Task: estimate the SevenNet-l3i5+D3(BJ) (machine-learned potential) result for Pb2ZrTiO6 (#99).
Answer: E_f -2.43 eV per atom

Task: estimate the DFT (PBE) result for PtNiGeSi (Pm).
Answer: E_f -0.37 eV per atom

Q: What does revPBE give for TiVW (#74)?
A: The electronic density of states near the Fermi level (within about 0.2 eV) is 1.371 states/eV per atom.

Task: estimate the DFT (PBE) result for Al2NP (#156).
Answer: E_f -0.68 eV per atom

Q: What does PET-OMat-S (machine-learned potential) give for InGaN2 (P3m1) (+2% biaxial strain in the (0001) plane, other dimensions held)?
A: The strain energy per atom is 10.77 meV atom⁻¹ and the average in-plane normal stress (+ tensile, − compressive) is 5.841 GPa.

Q: What does DFT (PBEsol) give for SnGeSi2O8 (#5)?
A: The calculated smallest valence-to-conduction band gap at the same k-point is 3.376 eV.

Q: What does r2SCAN meta-GGA give for Sn2Si3CGe4 (Imm2) (+1% biaxial strain in the (001) plane)?
A: The distance from C to its farthest first-shell neighbor is 2.319 Å and the out-of-plane strain normal to (001) is -0.794 %.

Q: What does DFT (PBEsol) give for La2Zr2O7 (#227) (remark: doubtful)?
A: The directionally averaged hole effective mass (harmonic mean) is 0.805 m₀.

Q: What does DFT (PBEsol) give for zinc-blende HfC (#216) (+2.4% axial strain in the [111] direction)?
A: The strain energy per atom is 4.383 meV atom⁻¹ and the uniaxial stress σ (positive in tension) is 3.993 GPa.

Task: estimate the optB88-vdW result for half-Heusler HfNiSn (F-43m) (-3% uniaxial strain along [111]).
Answer: volume per atom 19.0 Å3/atom
Experiment gives unstrained HfNiSn (F-43m) a volume of 18.76 Å³/atom (diffraction).

Task: estimate the DFT (PBEsol) result for NaLi2F3 (#164).
Answer: volume per atom 9.5 Å3/atom

Task: estimate the vdW-DF result for anatase HfO2 ((001) in-plane biaxial strain of +0.5%) (remark: doubtful).
Answer: directionally averaged hole effective mass (harmonic mean) 1.868 m₀

Q: What does PBE0@PBE give for InAl3N4 (#6)?
A: The calculated VBM–CBM gap is 4.00 eV.

Q: What does DFT (PBEsol) give for MoGeSi (I4mm) (-3% biaxial strain in the (001) plane)?
A: The electronic density of states near the Fermi level (within about 0.2 eV) is 0.172 states/eV per atom, the average Fermi velocity is 4.628 10⁵ m/s, the strain energy per atom is 38.42 meV atom⁻¹ and the average in-plane normal stress (+ tensile, − compressive) is -15.15 GPa.

Q: What does DFT (PBE) give for SnC (#160)?
A: The volume per atom is 16.4 Å3/atom.

Q: What does PBE+D4 give for Zn2GaAl3O8 (#8) ((010) in-plane biaxial strain of -4.5%) (remark: doubtful)?
A: The directionally averaged hole effective mass (harmonic mean) is 1.640 m₀.